{"compound": "trigonal ordered In0.5Ga0.5P0.25As0.75", "space_group": "P3m1", "system": "uniaxial strain ε = +1.2% along [0001]", "method": "r2SCAN+rVV10+SOC", "remark": "doubtful: the gap is so narrow that the bands may be crossed or inverted", "computed band gap [eV]": 0.04}
{"compound": "orthorhombic ordered Mg0.5Cd0.5Se", "space_group": "Pmc2_1", "method": "DFT-HSE06", "computed band gap [eV]": 2.53}
{"compound": "Y3PdAg2", "space_group": "P-3m1", "system": "on the lattice of Y3PdZn2", "method": "HSE12s", "computed band gap [eV]": 0.00}
{"compound": "monoclinic Sr5MgS6", "space_group": "C2/m", "system": "uniaxial strain ε = -2.4% along [010]", "method": "DFT-PBEsol", "computed band gap [eV]": 2.26}
{"compound": "Mn2Al2Ge", "space_group": "P-3m1", "method": "r2SCAN+SOC", "computed band gap [eV]": 0.00}
{"compound": "MgZn2S2Te", "space_group": "Imm2", "system": "-1.6% uniaxial strain along [100]", "method": "DFT-HSE06", "computed band gap [eV]": 1.95}
{"compound": "monoclinic K2NaTlI4", "space_group": "P2/m", "method": "sX-LDA", "computed band gap [eV]": 3.65}
{"compound": "monoclinic ordered SrZn1.5Cd0.5O3", "space_group": "C2", "system": "lattice parameters set to Ba2Zn3CdO6 values", "method": "DFT-r2SCAN", "computed band gap [eV]": 1.29}
{"compound": "Ag2ZnGeS3Se", "space_group": "Cm", "method": "DFT-HSE06", "computed band gap [eV]": 1.42}
{"compound": "AgPd2Sn", "space_group": "P4mm", "method": "WC", "computed band gap [eV]": 0.00}
{"compound": "cotunnite-type calcium fluoride", "method": "DFT-HSE06", "computed band gap [eV]": 10.02, "observed": "CaF2 (Fm-3m): band gap 12.0 eV (approximate value)"}
{"compound": "orthorhombic magnesium tin nitride", "method": "DFT-PBEsol", "computed band gap [eV]": 1.12, "observed": "MgSnN2 (alloy, Fm-3m): band gap 2.3 eV"}
{"compound": "NbSn2PtSe8", "space_group": "P2/m", "system": "on the lattice of NbSn2PtS8", "method": "HSE12s", "computed band gap [eV]": 0.00}
{"compound": "cubic Co4Ti3Al", "space_group": "Im-3m", "method": "r2SCAN+rVV10", "computed band gap [eV]": 0.00}
{"compound": "trigonal NaSrInF6", "space_group": "P312", "system": "at 5 GPa", "method": "DFT-HSE06", "computed band gap [eV]": 7.97}
{"compound": "cubic ZrRu2Si", "space_group": "Fm-3m", "system": "at 3 GPa", "method": "DFT-HSE06", "computed band gap [eV]": 0.92}
{"compound": "monoclinic ordered NaInS1.5Se0.5", "space_group": "C2", "system": "lattice parameters set to Ag2In2S3Se values", "method": "DFT-HSE06", "computed band gap [eV]": 3.17, "observed": "unstrained NaInS1.5Se0.5 (alloy, R-3m): band gap 2.89 eV (optical reflectance)"}
{"compound": "MnFeInGa", "space_group": "Pmmm", "system": "-3% biaxial strain in the (010) plane", "method": "PBEsol+DMFT", "computed band gap [eV]": 0.00}
{"compound": "trigonal Sc2AlN3", "space_group": "P-3m1", "system": "(0001)-plane biaxial strain: -1.5%, cell clamped out of plane", "method": "HSEsol", "computed band gap [eV]": 1.29}
{"compound": "monoclinic ordered Ba2ZnAs1.5P0.5", "space_group": "Cm", "method": "DFT-HSE06", "computed band gap [eV]": 1.23}
{"compound": "orthorhombic germanium dioxide (GeO2)", "space_group": "Ama2", "method": "DFT-HSE06", "computed band gap [eV]": 5.68, "observed": "GeO2 (rutile, P42/mnm): band gap 4.68 eV"}
{"compound": "tetragonal Sr2AlO3H", "space_group": "I4mm", "method": "WC", "computed band gap [eV]": 3.69}
{"compound": "monoclinic ordered Mg0.5Cd0.5GeBiAs", "space_group": "C2", "method": "TM", "computed band gap [eV]": 0.00}
{"compound": "trigonal RbNiSbF6", "space_group": "P3", "method": "r2SCAN+rVV10", "remark": "doubtful: it relaxed to a cell whose proportions differ from the given one's by over 8%", "computed band gap [eV]": 3.23}
{"compound": "tetragonal ordered In0.5Ga0.5Bi", "space_group": "P-4m2", "system": "lattice parameters set to InGaSb2 values", "method": "DFT-r2SCAN", "computed band gap [eV]": 0.00}
{"compound": "Ge3STe5", "space_group": "P3m1", "method": "rVV10", "computed band gap [eV]": 0.00}
{"compound": "cubic CsRb2As", "space_group": "Fm-3m", "method": "HSE12s", "computed band gap [eV]": 1.21}
{"compound": "CV2", "space_group": "P-3m1", "system": "-2.4% uniaxial strain along [11-20]", "method": "PBEsol+DMFT", "computed band gap [eV]": 0.00, "observed": "unstrained VC0.5 (alloy, orthorhombic, Pbcn): band gap 0 eV (a metal, no gap)"}
{"compound": "trigonal WCrSi2C4", "space_group": "P3m1", "system": "lattice parameters set to WMoSi2C4 values", "method": "DFT-r2SCAN", "computed band gap [eV]": 0.00}
{"compound": "rhombohedral Na2PbCdCl6", "space_group": "R3", "method": "evGW0@PBEsol", "computed band gap [eV]": 5.55}
{"compound": "orthorhombic ZnPb3O4", "space_group": "Pmm2", "method": "r2SCAN0+SOC", "computed band gap [eV]": 3.34}
{"compound": "TaMn4Pt", "space_group": "F-43m", "method": "DFT-r2SCAN", "computed band gap [eV]": 0.00}